First-principles data

Task: estimate the PBE+D3 result for a sheet of InGaS2 in R3m (2 layers) (remark: doubtful).
Answer: E_vac − E_VBM 6.31 eV

Task: estimate the LDA result for the (110) surface of CoCuAl2 in P4/mmm (6.1 Å film).
Answer: magnetic moment per atom 0.00 μ_B/atom

Task: estimate the PET-OMat-S (machine-learned potential) result for W substituting for Ti in δ-TiH2 in Fm-3m (1 in 16).
Answer: substitution energy E_sub 2.08 eV

Q: What does PBE give for a (100)-oriented orthorhombic ordered Cd0.8Hg0.2Te surface in Imm2 (7.0 Å film)?
A: The E_surf is 0.20 J/m2.

Q: What does r2SCAN give for a Pb atom occupying a Bi lattice site in β-bismuth tetratitanate (1 in 4) (remark: doubtful)?
A: The M_tot per cell is 1 μB.

Q: What does PET-OMAD-S (machine-learned potential) give for NaAgCl2 in P4/mmm?
A: The ΔHf is -1.13 eV/atom.

Task: estimate the LDA result for cubic ordered Ba0.5Ca0.5Zr0.5Hf0.5O3 in F-43m (remark: doubtful: it includes the strain energy of another functional's geometry).
Answer: energy of mixing ΔE_mix (reference states: Ba2ZrHfO6 and Ca2ZrHfO6, both in space group Fm-3m) 6.329 meV atom⁻¹

Q: What does PBE give for monoclinic MnCoBi2Sb2 in Pm?
A: The D_calc is 9.291 g/cc, the mean nearest-neighbour (NN) spacing is 2.601 Å, the lattice parameter along the a axis is 5.812 Å, the lattice parameter b is 3.548 Å, the c is 6.719 Å and the interaxial angle β in the conventional cell is 90.02 °.

Q: What does PBE give for an As atom occupying a Ge lattice site (next to 2 Si and 2 Sn) in orthorhombic ordered Sn0.125Si0.375Ge0.5 in Amm2 (1 in 16)?
A: The lattice parameter along the a axis is 4.073 Å, the lattice parameter b is 8.215 Å, the c is 11.50 Å, the average distance from the dopant site to its 4 nearest neighbors is 2.536 Å and the atomic volume change ΔΩ/Ω0 is 0.684 %.

Task: estimate the LDA result for a nanosheet of orthorhombic chromium(II) iodide (1 layer) (remark: doubtful: it relaxed to a cell whose proportions differ from the given one's by over 8%).
Answer: ΔHf -0.53 eV/atom

Q: What does LDA give for a (110)-oriented tetragonal Sc2ZnPb surface in P4/mmm (9.8 Å film)?
A: The work function φ is 4.16 eV.

Task: estimate the PBE result for the (100) surface of CoNiSi2 in Pmn21 (6.3 Å film).
Answer: mean nearest-neighbour (NN) spacing 2.228 Å, film thickness measured between the outermost atomic centers 4.562 Å and minimum distance between any two atoms 2.193 Å

Task: estimate the MACE-MPA-0 (machine-learned potential) result for a neutral missing S atom (site 2 of 3) in hexagonal ordered MoS1.5Se0.5 in P-6m2 (36-atom cell, from the pure elements) (remark: doubtful: it includes the strain energy of another functional's geometry).
Answer: energy of formation 2.39 eV

Q: What does revPBE+D3(BJ) give for a (100)-oriented orthorhombic InBAlAs3 surface in Imm2 (9.6 Å film)?
A: The theoretical Eg is 0.00 eV.

Q: What does MACE-MPA-0 (machine-learned potential) give for a (11-20)-oriented hexagonal Au2AgPd surface in P-6m2 (7.2 Å film)?
A: The E_surf is 1.02 J/m2.

Q: What does LDA give for Ti2HfCN2 in P3m1?
A: The average DOS within approximately ±0.4 eV of the Fermi level is 0.346 states/eV per atom.

Task: estimate the r2SCAN result for the (0001) surface of trigonal Te in P3221 (9.9 Å film).
Answer: E_surf 0.37 J/m2

Task: estimate the PBEsol result for a (10-10)-oriented wurtzite aluminum nitride surface in P63mc (10.8 Å film).
Answer: electron affinity 3.08 eV
In experiments on AlN (P63mc), the electron affinity is 1.9 eV.

Task: estimate the PET-OMat-S (machine-learned potential) result for a neutral missing Hf atom in tetragonal ordered Hf0.5Zr0.5O2 in I41/a (24-atom cell, from the pure elements).
Answer: energy of formation 16.27 eV

Task: estimate the PBE+D3(BJ) result for a (001)-oriented surface of cubic Na3PS4 (sodium thiophosphate) in I-43m (13.8 Å film).
Answer: theoretical lowest direct band-gap energy E_dir 2.436 eV
When bulk Na3PS4 (P-421c) is measured, the band gap is 4.05 eV (powder, UV-vis diffuse reflectance).

Q: What does PBE give for a (11-20)-oriented trigonal In3PSb2 surface in P3m1 (8.9 Å film)?
A: The E_vac − E_VBM is 4.61 eV.

Q: What does PET-OMAD-S (machine-learned potential) give for a neutral missing Ge atom (next to 4 Si) in triclinic ordered Sn0.25Si1.25Ge0.5C in P1 (24-atom cell, from the pure elements)?
A: The energy of formation is 0.52 eV.

Task: estimate the HSE06@PBE result for a (100) slab of BaHCl (barium hydride chloride) (about 9 Å thick, with Sr for the outermost Ba).
Answer: theoretical Eg 5.13 eV

Task: estimate the LDA result for alpha-cristobalite SiO2 in P41212.
Answer: lattice parameter along the a axis 4.957 Å, c 6.885 Å, D_calc 2.359 g/cc, mean nearest-neighbour (NN) spacing 1.613 Å and minimum distance between any two atoms 1.613 Å
Measurements on SiO2 (P41212) find a = 4.978, c = 6.948 Å (α-cristobalite) and a density of 2.26 g/cm³ (cristobalite, X-ray density, phase in fly ash sintered at 1200 C, X-ray diffraction).